1. SrLa3Ag2Zn2 [Cm]: vdW-DF2 (remark: doubtful: it includes the strain energy of another functional's geometry) mixing energy relative to Sr2AgZn and La2AgZn in the Amm2 structure 7.326 meV per atom
2. Zr2Pt9Sn [P4/mmm]: r2SCAN meta-GGA unit cell dimension a 4.020 Å, unit cell dimension c 12.10 Å
3. Y2Au2Pb [P4_2/mnm], (100) surface plane, 4.0 Å thin film: PET-OMat-S (machine-learned potential) surface energy per unit area 0.95 J/m²
4. CsCdN3O6 [R3], neutral interstitial H, 33-site supercell, all Δμ = 0 relative to the elemental phases: r2SCAN meta-GGA E_form 0.67 eV
5. Sc3Si2 [P4/mbm], As atom occupying a Si lattice site, substitution level 1/12: r2SCAN meta-GGA substitutional energy -1.11 eV
6. YbSn3 [Pm-3m]: HSE06 hybrid DFT (remark: doubtful) DOS near E_F (about ±0.2 eV) 0.219 states/eV per atom, mean Fermi velocity ⟨v_F⟩ 8.386 10⁵ m/s
7. Ba2SrWO6 [C2/m], (010) surface plane, 9.0 Å thin film: r2SCAN meta-GGA CBM depth below vacuum 2.51 eV
8. Pb3GeSi14C2 [Pm]: HSE06 hybrid DFT (remark: doubtful: it includes the strain energy of another functional's geometry) ΔH_f 0.39 eV per atom
9. LaRh2P2 [I4/mmm]: HSE06 hybrid DFT calculated E_gap 0.00 eV
10. WZnAl2 [I-4m2]: GGA-PBEsol elastic stiffness constant C33 308.6 GPa, elastic stiffness constant C44 112.7 GPa, Voigt-Reuss-Hill Poisson ratio ν_VRH 0.219, isotropic aggregate V_P 5.912 km s⁻¹, isotropic aggregate V_S 3.547 km s⁻¹, elastic Debye temperature θ_D 480.1 K
11. MnReAl [I4mm]: HSE06 hybrid DFT DOS near E_F (about ±0.4 eV) 0.457 states/eV per atom
12. Pt4AgCu5 [P4/mmm], (101) surface plane, 10.8 Å thin film: optPBE-vdW E_vac − E_F 5.13 eV
13. Mg2NiSi [P63/mmc], (10-10) surface, 7.1 Å film: HSE06 hybrid DFT calculated E_gap 0.00 eV
14. cubic NaO3Cl, Sr atom occupying a Na lattice site, substitution level 1/8: r²SCAN+D4 net magnetic moment of the simulation cell (spin only) 1 Bohr magnetons, maximum atom-resolved spin moment 0.076 Bohr magnetons
15. FeGa2Al6 [P-62m], (10-10) surface plane, 18.2 Å thin film: PBEsol+DMFT calculated E_gap 0.00 eV
16. Fe2IrRh6 [C2/m], (100) surface plane, 12.4 Å thin film: PBEsol+DMFT largest persistent d-electron local moment in the paramagnet 2.731 Bohr magnetons, largest equal-time local magnetic moment of any d shell 2.935 Bohr magnetons
17. MnCoCdSi [P4mm], (110) surface, 5.8 Å film: DFT-LDA DOS near E_F (about ±0.2 eV) 0.898 states/eV per atom, spin polarization near the Fermi level -23.92 %, maximum atom-resolved spin moment 2.976 Bohr magnetons
18. Cs4RuO4 [C2/m]: BEEF-vdW magnetization M 0.22 Bohr magnetons per atom
19. Ti5In4Ga [P4/mmm]: vdW-DF3-opt2 DOS near E_F (about ±0.2 eV) 0.829 states/eV per atom
20. Ba2BiNbO6 [R3], neutral Ba self-interstitial, 30-atom host supercell: SCAN calculated largest gap near E_F 2.276 eV, calculated E_LUMO − E_HOMO 0.236 eV; vs expt.: Ba2BiNbO6 (double perovskite, R-3): band gap = 2.8 eV (film, 300 K, UV-vis-NIR absorption)
21. Sc2Pd8Te [P4/mmm], Ta atom occupying a Sc lattice site, substitution level 1/6: r2SCAN meta-GGA substitutional energy 1.61 eV
22. LiSnS2 [R-3m], (11-20) surface plane, 9.4 Å thin film: HSE06 hybrid DFT E_vac − E_F 4.66 eV
23. Nb4SeS7 [P3m1]: r²SCAN-L (remark: doubtful: it includes the strain energy of another functional's geometry) mixing energy relative to NbSe2 and NbS2 in the P-3m1 structure 0.209 meV per atom
24. Zr6C5O [C2/m]: HSE06 hybrid DFT DOS near E_F (about ±0.4 eV) 0.179 states/eV per atom